Computed values

1. tetragonal MgTiN₂ (space group I4₁/amd): HSE06 hybrid DFT calculated direct gap E_g^dir 0.75 eV
2. orthorhombic BN (boron nitride) (space group Amm2): HSE06 hybrid DFT calculated direct gap E_g^dir 1.91 eV, mass density 2.60 g/cm^3, energy relative to the most stable decomposition products 165 meV atom⁻¹; vs observed: BN (cubic, zincblende, F-43m): density = 3.48 g/cm³ (theoretical density); BN (hexagonal (layered), P63/mmc): smallest direct gap = 6.42 eV (film, 300 K, photocurrent excitation spectroscopy)
3. tetragonal GaAlSb₂ (space group I4̄2d): r2SCAN meta-GGA calculated direct gap E_g^dir 1.20 eV
4. Na3BiSe3 (space group P213): r2SCAN meta-GGA calculated direct gap E_g^dir 2.32 eV
5. monoclinic NaZnInMoN₄ (space group Pc): HSE06 hybrid DFT calculated direct gap E_g^dir 2.98 eV, mass density 5.25 g/cm^3, energy relative to the most stable decomposition products 43 meV atom⁻¹
6. orthorhombic Mg₂CdV₂O₈ (space group Cmce): HSE06 hybrid DFT calculated direct gap E_g^dir 4.69 eV
7. orthorhombic Rb₂HgGe (space group Cmcm): HSE06 hybrid DFT calculated direct gap E_g^dir 0.60 eV, calculated band gap with SOC 0.52 eV
8. Si3As4O12 (space group P1): HSE06 hybrid DFT calculated direct gap E_g^dir 5.09 eV, calculated band gap with SOC 4.99 eV
9. monoclinic BiTaO₄ (bismuth tantalate) (space group C2/c): r2SCANh calculated direct gap E_g^dir 4.33 eV, calculated band gap with SOC 3.65 eV, mass density 9.59 g/cm^3, energy relative to the most stable decomposition products 47 meV atom⁻¹; vs observed: BiTaO4 (P-1): band gap = 2.77 eV (powder, UV-visible diffuse reflectance); BiTaO4 (phase not stated): density = 9.149 g/cm³ (from XRD lattice parameters)
10. tetragonal KMn₂HTe₂ (space group P4/mmm): HSE06 hybrid DFT calculated direct gap E_g^dir 1.48 eV
11. monoclinic InI₃ (indium(III) iodide) (space group C2/m): HSE06 hybrid DFT calculated direct gap E_g^dir 2.58 eV
12. triclinic AgGa₂Si₂AsP₄ (space group P1): HSE06 hybrid DFT calculated direct gap E_g^dir 2.19 eV, calculated band gap with SOC 1.88 eV
13. triclinic BaB₃N₃F₂ (space group P1̄): HSE06 hybrid DFT calculated direct gap E_g^dir 5.91 eV, calculated band gap with SOC 5.72 eV
14. rhombohedral CaTa₂SbO₃N₃ (space group R3): r2SCAN meta-GGA calculated direct gap E_g^dir 1.45 eV, calculated band gap with SOC 1.15 eV
15. orthorhombic Ca₂SnO₄ (calcium orthostannate) (space group Pbam): HSE06 hybrid DFT calculated direct gap E_g^dir 4.57 eV; vs observed: band gap = 5.05 eV
16. monoclinic Nd₂BeO₄ (space group P2₁/c): HSE06 hybrid DFT (remark: 4f levels left out) calculated direct gap E_g^dir 5.64 eV
17. tetragonal CaSn₄Te₅ (space group I4/m): HSE06 hybrid DFT calculated direct gap E_g^dir 0.95 eV
18. AgCuO2 (space group I41/a): r2SCANh calculated direct gap E_g^dir 1.08 eV, mass density 7.24 g/cm^3, energy relative to the most stable decomposition products 61 meV atom⁻¹
19. orthorhombic HgGaAlGeAs₄ (space group P222): HSE06 hybrid DFT calculated direct gap E_g^dir 0.17 eV
20. monoclinic NbTeOF₇ (space group Cm): HSE06 hybrid DFT calculated direct gap E_g^dir 5.92 eV, calculated band gap with SOC 5.73 eV
21. tetragonal KCuS₂ (space group P4/mbm): HSE06 hybrid DFT calculated direct gap E_g^dir 1.90 eV
22. Li2Ag4Te3 (space group P-3m1): r2SCAN+D4 calculated direct gap E_g^dir 0.28 eV
23. tetragonal CuHgZnAlSe₄ (space group I4̄): HSE06 hybrid DFT calculated direct gap E_g^dir 1.41 eV, mass density 5.85 g/cm^3, energy relative to the most stable decomposition products 4 meV atom⁻¹
24. trigonal Co₄Cr₂O₉ (space group P3̄c1): HSE06 hybrid DFT calculated direct gap E_g^dir 3.43 eV
25. orthorhombic (SF₃)(BF₄) (trifluorosulfonium tetrafluoroborate) (space group Pnma): HSE06 hybrid DFT calculated direct gap E_g^dir 7.60 eV
26. triclinic MoNOF₇ (space group P1̄): HSE06 hybrid DFT calculated direct gap E_g^dir 4.89 eV
27. monoclinic NaScTi₂O₆ (space group C2/c): HSE06 hybrid DFT calculated direct gap E_g^dir 5.74 eV
28. trigonal SrTa₂O₆ (strontium metatantalate) (space group P3̄1m): HSE06 hybrid DFT calculated direct gap E_g^dir 6.06 eV, calculated band gap with SOC 6.01 eV; vs observed: SrTa2O6 (Pnma): band gap = 4.4 eV (powder, diffuse-reflection absorption spectroscopy); SrTa2O6 (orthorhombic, Pnma): band gap = 4.4 eV
29. hexagonal Sr₃PbO (space group P6₃/mmc): r2SCAN meta-GGA calculated direct gap E_g^dir 1.06 eV
30. monoclinic (NF₃)(CF₄) (space group Cm): HSE06 hybrid DFT calculated direct gap E_g^dir 9.42 eV
31. monoclinic gallium oxide: HSE06+D3 calculated direct gap E_g^dir 4.36 eV, mass density 6.03 g/cm^3, energy relative to the most stable decomposition products -373 meV atom⁻¹; vs observed: smallest direct gap = 4.9 eV (β, ARPES), density = 5.9 g/cm³ (β)
32. orthorhombic CaGa₂O₄ (calcium gallate) (space group Pna2₁): r2SCANh calculated direct gap E_g^dir 4.69 eV, mass density 4.46 g/cm^3, energy relative to the most stable decomposition products -2 meV atom⁻¹